Formula  Space group  Case  Theory  Remark  Result  experiment
LiRuCl₆  R3̄  -  GGA-PBEsol  not the ground state  magnetic moment per atom 0.35 μ_B/atom  -
Mg₂ZrN₂  P3̄m1  -2% uniaxial strain along [0001]  r²SCAN  -  lowest optical phonon frequency at Γ (imaginary shown as negative) 171.3 cm⁻¹  -
RbLiMgSe₂  I4̄m2  -  vdW-DF-cx  -  calculated E_gap 2.55 eV  -
Ba₃IrO₆  C2/m  -  r²SCAN  not the ground state; without LO-TO splitting  ω_max(Γ) 723 cm⁻¹  -
KMgCuS₂  P2/c  at 4.5 GPa  HSE  -  lowest optical phonon frequency at Γ (imaginary shown as negative) 46.10 cm⁻¹  -
MgCd₂S₂Te  P3m1  +1.5% biaxial strain in the (0001) plane  HSE  without LO-TO splitting  ω_max(Γ) 301 cm⁻¹  -
Nb2RuNi  P4/mmm  -  r²SCAN  -  DOS near E_F (about ±0.2 eV) 0.857 states/eV per atom; average v_F 5.103 10⁵ m/s  -
CoAlSi  P2₁/m  at 3 GPa  HSE03  -  calculated E_gap 0.00 eV  -
Ca4TaNbAs6  C2  -  GGA-PBEsol  -  volume per atom 27.3 A^3/atom  -
Hf₃Mo  Immm  -  r2SCAN+SOC  -  volume per atom 20.3 A^3/atom  -
YGaN₂  R3m  on the lattice of ScGaN2  r²SCAN  -  calculated E_gap 1.95 eV  -
RbBe4As3  P4/mmm  -  GAM  -  G_H 27.95 GPa; Hill-averaged Young's modulus 69.19 GPa; elastic modulus C11 128.6 GPa; elastic modulus C12 -2.02 GPa; elastic modulus C13 19.75 GPa  -
WRu₅Si₄  P4/mmm  -  optB88-vdW  doubtful  DOS near E_F (about ±0.2 eV) 0.276 states/eV per atom  -
hexagonal La₂O₃  -  +1.5% uniaxial strain along [1-100]  HSE  -  calculated minimum direct energy gap 5.411 eV; E_strained − E_unstrained 0.894 meV/atom; uniaxial stress (tension positive) 1.139 GPa  La2O3 (C-form, Ia-3): optical gap 5.6 eV (film, onset of strong absorption, UV absorption edge)
Cu₂GaAlO₄  P6̄m2  -  GGA-PBEsol  -  heat of formation -1.74 eV per atom  -
NaCaP  P4/nmm  -  r2SCAN0  -  calculated E_gap 3.09 eV  -
Al5N3O3  Pmm2  -  GGA-PBEsol  -  G_H 61.93 GPa; Hill-averaged Young's modulus 159.4 GPa; Voigt-Reuss-Hill Poisson ratio ν_VRH 0.287; polycrystalline P-wave velocity 8.323 km s⁻¹; aggregate shear-wave velocity V_S 4.550 km s⁻¹  -
NiPtBr₆  R3̄  -  PBEsol+SOC  not the ground state  highest spin moment of any atom 1.193 Bohr magnetons; largest single-atom μ_orb (magnitude) 0.114 Bohr magnetons  -
Ba₂LaTaO₆  Fm3̄m  -  r²SCAN  -  volume per atom 16.4 A^3/atom  -
ordered Ga₀.₂Al₀.₈N  R3m  at 4 GPa  GGA-PBEsol  -  lowest optical phonon frequency at Γ (imaginary shown as negative) 108.2 cm⁻¹; orientation-averaged phonon thermal conductivity at room temperature 139.6 W/(m K); κ_lat ⊥ c at room temperature 178.0 W/(m K); directionally averaged lattice thermal conductivity at room temperature without isotope scattering 144.7 W/(m K)  -
Ga4AlP5  I-4m2  -  DD-r2SCANH  -  calculated minimum direct energy gap 2.391 eV  -
BeMg₃S₃Se  R3m  -  PET-OMat-S (machine-learned potential)  -  heat of formation -1.19 eV per atom  -
SrN₆  Fddd  -  optPBE-vdW  -  volume per atom 15.3 A^3/atom  -
TaRu₃  P6₃/mmc  -  HSE  -  DOS near E_F (about ±0.2 eV) 0.744 states/eV per atom  -
Rh₂Sb  Fm3̄m  -  r²SCAN  -  volume per atom 17.9 A^3/atom  Rh2Sb (Pnma): volume 15.89 Å³/atom (diffraction)
VTiSiC3  P3m1  +1.2% shear strain between [11-20] and [1-100]  GGA-PBEsol  without LO-TO splitting  ω_max(Γ) 781 cm⁻¹  -
RuCuP  F4̄3m  -  r²SCAN  -  electron-phonon coupling strength λ 0.464; electronic mean free path at room temperature 5.929 nm  -
MnIr₂Al₃  P4/mmm  -  HSE  doubtful: it relaxed to a cell whose proportions differ from the given one's by over 8%  calculated E_gap 0.00 eV  -
Cs₂SrFeO₆  Fm3̄m  -  r²SCAN  not the ground state; doubtful; without LO-TO splitting  ω_max(Γ) 646 cm⁻¹  -
TaRh₂Al₃  P4mm  -  HSE  doubtful: it includes the strain energy of another functional's geometry  heat of formation -0.85 eV per atom  -
NbIr₄  I4/m  -  r²SCAN  without LO-TO splitting  ω_max(Γ) 193 cm⁻¹  -
LaO₂  C2/m  -  HSE  -  calculated E_gap 5.53 eV  -